SnAl2Co2 (space group P-3m1, #164)
functional: PET-OMat-S (machine-learned potential)
remark: without LO-TO splitting
highest Γ-point phonon frequency: 357 cm^-1

Fe2AuCo2NiGa2 (space group P-4m2)
functional: SevenNet-l3i5 (machine-learned potential)
remark: without LO-TO splitting
highest Γ-point phonon frequency: 262 cm^-1

IrMnSc (space group Imma, #74)
functional: PET-OMat-S (machine-learned potential)
remark: doubtful: it relaxed to a cell whose proportions differ from the given one's by over 8%; without LO-TO splitting
highest Γ-point phonon frequency: 314 cm^-1

ordered Sr0.5Ca0.5SO4 (space group R-3, #148)
functional: GGA-PBEsol
remark: without LO-TO splitting
highest Γ-point phonon frequency: 1129 cm^-1

CsKZnPb (space group Ama2)
functional: PET-OMat-S (machine-learned potential)
remark: without LO-TO splitting
highest Γ-point phonon frequency: 186 cm^-1

Ga2CaSr2As4 (space group C2/m, #12)
functional: PET-MAD-S 1.6 (machine-learned potential)
remark: without LO-TO splitting
highest Γ-point phonon frequency: 258 cm^-1

CuAgBaSb2 (space group P4/nmm, #129)
functional: PET-MAD-S 1.6 (machine-learned potential)
remark: without LO-TO splitting
highest Γ-point phonon frequency: 178 cm^-1

Al2NiIr2CrTi2 (space group P-4m2, #115)
functional: GGA-PBEsol
remark: without LO-TO splitting
highest Γ-point phonon frequency: 357 cm^-1

scheelite-type calcium molybdate, biaxially strained by +2% in the (001) plane
functional: GGA-PBEsol
remark: without LO-TO splitting
highest Γ-point phonon frequency: 868 cm^-1
measured: unstrained CaMoO4 (I41/a): highest zone-centre phonon = 877 cm⁻¹ (Raman spectroscopy)

Sn3Ag4Ba2As (space group P-4m2, #115)
functional: PET-OMAD-S (machine-learned potential)
remark: without LO-TO splitting
highest Γ-point phonon frequency: 157 cm^-1

NaBaCdBi (space group F-43m)
functional: MACE-MPA-0 (machine-learned potential)
remark: without LO-TO splitting
highest Γ-point phonon frequency: 114 cm^-1

WCu2Zn (space group P4/mmm)
functional: HSE06 hybrid DFT
remark: without LO-TO splitting
highest Γ-point phonon frequency: 225 cm^-1

zinc-blende mercury selenide
functional: DFT-LDA
remark: without LO-TO splitting
highest Γ-point phonon frequency: 137 cm^-1
measured: highest zone-centre phonon = 133 cm⁻¹ (90 K, Raman scattering)

Rb2Cd2SbBi (space group P4mm, #99)
functional: GGA-PBEsol
remark: without LO-TO splitting
highest Γ-point phonon frequency: 134 cm^-1

TaNbN (space group Cm)
functional: PET-OMAD-S (machine-learned potential)
remark: without LO-TO splitting
highest Γ-point phonon frequency: 595 cm^-1

LaMg6Ca (space group P-6m2, #187)
functional: PBEsol+U
remark: without LO-TO splitting
highest Γ-point phonon frequency: 225 cm^-1

magnesium metagermanate (space group Pbca, #61), biaxially strained by -2.25% in the (001) plane, cell otherwise fixed
functional: GGA-PBEsol
remark: without LO-TO splitting
highest Γ-point phonon frequency: 920 cm^-1
measured: unstrained MgGeO3 (Pbca): highest zone-centre phonon = 903 cm⁻¹ (powder, micro-Raman spectroscopy)

PbInScI6 (space group P312, #149)
functional: r2SCAN meta-GGA
remark: without LO-TO splitting
highest Γ-point phonon frequency: 191 cm^-1

PdTa4 (space group I4/m, #87)
functional: PET-OMat-S (machine-learned potential)
remark: without LO-TO splitting
highest Γ-point phonon frequency: 176 cm^-1

Sn6AgCo (space group R-3, #148)
functional: GGA-PBEsol
remark: without LO-TO splitting
highest Γ-point phonon frequency: 255 cm^-1

NiCuPt (space group P3m1, #156)
functional: SevenNet-0 (machine-learned potential)
remark: without LO-TO splitting
highest Γ-point phonon frequency: 283 cm^-1

ZnPtSr2 (space group R3m, #160)
functional: PET-MAD-S 1.6 (machine-learned potential)
remark: without LO-TO splitting
highest Γ-point phonon frequency: 180 cm^-1

Zr6CSb (space group R-3, #148)
functional: MACE-MPA-0 (machine-learned potential)
remark: without LO-TO splitting
highest Γ-point phonon frequency: 484 cm^-1

GaCo7 (space group I4/mmm, #139)
functional: r2SCAN meta-GGA
remark: doubtful; without LO-TO splitting
highest Γ-point phonon frequency: 282 cm^-1